Calculated properties

AsVO4 [I41/amd] by LDA (remark: without LO-TO splitting) -> highest phonon wavenumber at q = 0 (without LO–TO splitting) 865 1/cm
CsRbPb2F6 [Pm] by r²SCAN -> arithmetic mean of the Voigt and Reuss shear moduli 5.12 GPa, Hill-averaged Young's modulus 13.45 GPa, ν (Hill average) 0.314, aggregate compressional wave velocity V_P 1.893 km s⁻¹, polycrystalline transverse sound velocity 0.987 km s⁻¹
Hg2Ag4CaSr5 [C2/m, no. 12] by HSE06 -> formation energy per atom -0.3 eV/atom
CuRuLa4 [Cmmm, no. 65], in the unit cell of La4RuIr by PBEsol -> electronic density of states near the Fermi level (within about 0.2 eV) 1.206 states/eV per atom, direction-averaged Drude plasma frequency 2.906 eV, (ρλ)_avg over directions 17.91 10⁻¹⁶ Ω m²
ZrCu2Ge2 [Fmmm] by LDA -> average volume per atom 15 Å3/atom
BiNbO4 [C2/c], -1% biaxial strain in the (001) plane by LDA -> calculated bandgap energy 2.5 eV [measured: unstrained BiNbO4 (phase not stated): band gap 2.6 eV]
ZrLa2CaO6 [R-3, no. 148] by SG4 -> lowest zone-center optical phonon frequency (negative if imaginary) 94.96 1/cm
MgAg2SnTe4 [I-4], +2.4% uniaxial strain along [100] by PBEsol -> average volume per atom 33 Å3/atom
ZnSiN2 (zinc silicon nitride) [I-42d, no. 122] by r2SCAN+D3(BJ) -> m_e* 0.33 mₑ
Tl4Sr2BaO9 [R32, no. 155] by PBEsol -> lowest zone-center optical phonon frequency (negative if imaginary) -28.55 1/cm
HgCdMgSe3 [Cm, no. 8] by PBEsol -> reciprocal of the direction-averaged inverse hole effective mass 0.189 mₑ, arithmetic mean of the Voigt and Reuss shear moduli 14.72 GPa, Hill-averaged Young's modulus 40.23 GPa, ν (Hill average) 0.366, aggregate compressional wave velocity V_P 3.489 km s⁻¹
ZnHgTe2 [I-42d, no. 122], external pressure of 4.5 GPa by r²SCAN -> lowest zone-center optical phonon frequency (negative if imaginary) 16.94 1/cm
Sr2ScO3Cl [P4/nmm], +3% uniaxial strain along [110], other dimensions held by PBEsol -> strain energy per atom 7.965 meV atom⁻¹, uniaxial stress σ (positive in tension) 5.040 GPa
BaAl2O4 [P6322], +3.6% shear strain between [1-100] and [0001] by PBEsol -> calculated smallest direct gap 4.241 eV [measured: unstrained BaAl2O4 (P63): band gap 5.8 eV (approximate)]
Ti3TeSe5 [P31m] by r2SCAN+D3(BJ) -> theoretical density 5.380 g/cc, average nearest-neighbor distance ⟨d_NN⟩ 2.555 angstrom, unit cell dimension a 6.177 angstrom, length of lattice vector c 6.221 angstrom, average distance from Te to its 3 nearest neighbors 2.760 angstrom, average distance from Se to its 3 nearest neighbors 2.546 angstrom
Mo3V2Nb [C2/m, no. 12] by HISS -> calculated bandgap energy 0.0 eV
Al4Pd2CaBa [Amm2, no. 38] by PET-OMAD-S (machine-learned potential) -> arithmetic mean of the Voigt and Reuss shear moduli 31.34 GPa, Hill-averaged Young's modulus 78.44 GPa, ν (Hill average) 0.252, aggregate compressional wave velocity V_P 4.469 km s⁻¹, polycrystalline transverse sound velocity 2.575 km s⁻¹, θ_D from the mean sound velocity 304.4 K
AuNi2Pt3 [P4/mmm, no. 123] by r²SCAN (remark: doubtful) -> average volume per atom 14 Å3/atom
SnNi3 [P6_3/mmc, no. 194], (10-10) plane strained biaxially by -0.8% by r²SCAN -> electronic density of states near the Fermi level (within about 0.2 eV) 0.558 states/eV per atom, strain energy per atom 1.663 meV atom⁻¹, mean in-plane stress σ_∥ (positive = tensile) -2.723 GPa
Si3GeS4 [Cm, no. 8] by r2SCAN+D3(BJ) -> arithmetic mean of the Voigt and Reuss shear moduli 21.69 GPa, Hill-averaged Young's modulus 52.63 GPa, Γ-point frequency of the computational cell's topmost phonon branch 584.1 1/cm, energy of mixing ΔE_mix (reference states: SiS and GeS, both in space group Cmc21) 0.500 meV atom⁻¹, ν (Hill average) 0.213
SnAlAg2Ba [Imm2, no. 44] by PBEsol (remark: without LO-TO splitting) -> highest phonon wavenumber at q = 0 (without LO–TO splitting) 272 1/cm
AgAlSiO4 [I-4] by PBEsol -> arithmetic mean of the Voigt and Reuss shear moduli 32.36 GPa, Hill-averaged Young's modulus 85.55 GPa, C11 122.5 GPa, C12 57.63 GPa, C13 64.46 GPa
TaTi2W2Mo [Amm2] by PBEsol -> aggregate compressional wave velocity V_P 4.985 km s⁻¹, polycrystalline transverse sound velocity 2.461 km s⁻¹, θ_D from the mean sound velocity 326.6 K
InS [I4/mmm] by optB88-vdW -> calculated bandgap energy 0.0 eV [measured: InS (orthorhombic, Pnnm): band gap 2.11 eV (single crystal, 10 K, optical absorption)]